Simulation summary

r2SCAN predicts that a neutral vacancy on the Pt sublattice (next to 4 Ga and 8 Pt) in GaPt$_{6}$Ta (P4/mmm) (32-site supercell) has a mean outward shift of the defect site's first shell of neighbours of -0.054 Å and a largest shift of a host atom of 0.110 Å.

LAK predicts that Ir$_{4}$MgY (F$\bar{4}$3m) has a density of states within about 0.4 eV of the Fermi level of 0.795 states/eV per atom.

SG4 predicts that a neutral Cu antisite on the Te site (next to 3 Cu and 1 W) in Cu$_{6}$NbTe$_{8}$W (P$\bar{4}$m2) (supercell size: 32 atoms, reference: pure elements) (remark: doubtful: it includes the strain energy of another functional's geometry) has a defect formation energy of 2.93 eV.

HSE06 predicts that Sc2PdAu (P4/mmm) (remark: doubtful) has a density of states within about 0.2 eV of the Fermi level of 0.511 states/eV per atom.

HSE06 predicts that P substituting for O (2-fold site) in GdSeO3Cl (Pnma) (1 in 12) has a calculated widest gap near the Fermi level of 1.745 eV, a calculated gap between filled and empty levels of 1.628 eV, a net spin moment of the cell of 29 μB and a largest spin moment on one atom of 6.946 μB.

HISS+SOC predicts that Al$_{5}$As$_{3}$Sb$_{2}$ (R3m) has a mean electron mass of 0.33 electron masses.

PET-OMAD-S (machine-learned potential) predicts that a neutral W antisite on the Ti site in MoS$_{8}$TiW$_{2}$ (P3m1) (supercell size: 48 atoms, reference: pure elements) (remark: doubtful: it includes the strain energy of another functional's geometry) has a defect formation energy of 1.36 eV.

PBEsol gives Ge$_{3}$La$_{4}$SiZn$_{4}$ (Imm2) a volume of 22.2 Å³ per atom.

PBEsol predicts that the (110) surface of MgAg2Zn (Fm-3m) (4.5 Å film) (remark: doubtful) has a work function of 4.03 eV.

r2SCAN predicts that the (11-20) surface of YPdAs (P63mc) (4.3 Å film) has a mean distance to the nearest neighbour of 2.629 Å, a distance between the film's outermost nuclei of 2.344 Å and a shortest distance between two atoms of 2.530 Å.

r2SCAN predicts that Al substituting for In in Ni3In (P63/mmc) (1 in 6) (remark: doubtful) has a net spin moment of the cell of 4.644 μB.

PBEsol gives a film, in (010) orientation, of BaFeO$_{5}$Sr$_{2}$ (around 12 Å in thickness, indices relative to the ordered structure's axes, outermost O exchanged for S) (remark: doubtful) a work function of 3.73 eV.

HSE06 predicts that BaO$_{2}$Zn (Pnma) has a calculated smallest direct gap of 3.917 eV.

OFR2 gives beta-Mg$_{2}$Si a volume of 20.9 Å³ per atom. Measurements on it find a volume of 21.22 Å³/atom (diffraction).

PBEsol gives a neutral Y-on-Mn antisite in YMnAlS4 (Imma) (28-atom cell) (remark: not the ground state) a density of states within about 0.4 eV of the Fermi level of 0.129 states/eV per atom, a spin polarisation near the Fermi level of -38.59 %, a net spin moment of the cell of 14.18 μB and a largest spin moment on one atom of 4.228 μB.

HSE06 gives PRbZn(11$\bar{2}$0) surface (P$\bar{6}$m2) (12.2 Å thick layer) an electron affinity of 1.86 eV.

optB86b-vdW predicts that the (010) surface of Al5P2As2Sb (Cm) (8.0 Å film) has an ionization potential of 5.49 eV.

PBEsol predicts that the (100) surface of TiRuSi (Pnma) (12.1 Å film) has a surface energy of 2.78 J/m².

HSE06 gives O$_{4}$SiZn$_{2}$(100) surface (I$\bar{4}$2m) (11.8 Å thick layer) a calculated smallest direct gap of 4.356 eV. Experimentally, bulk O4SiZn2 (willemite, R-3) has a band gap of 5.4 eV.

r2SCAN predicts that GeNi$_{4}$Si$_{3}$Zr$_{3}$ (Imm2) has a mean distance from Si to its 6 nearest neighbours of 2.432 Å.

HISS gives LaPdAl11 (C2/m) a density of states within about 0.4 eV of the Fermi level of 0.358 states/eV per atom.

LDA gives a neutral Ag interstitial in ZrPdSi (Pnma) (24-atom cell) a calculated gap between filled and empty levels of 0.000 eV.

MS-B86bl gives Si substituting for Al in RhCuAl2 (Fm-3m) (1 in 16) a density of states within about 0.4 eV of the Fermi level of 0.357 states/eV per atom.

HSE06 gives Co$_{3}$NiRu$_{2}$(11$\bar{2}$0) surface (P3m1) (6.5 Å thick layer) (remark: doubtful: the cells may be in different spin or electronic states, so their differences needn't come from the stated change) a density of states within about 0.2 eV of the Fermi level of 0.348 states/eV per atom and a spin polarisation near the Fermi level of 14.16 %.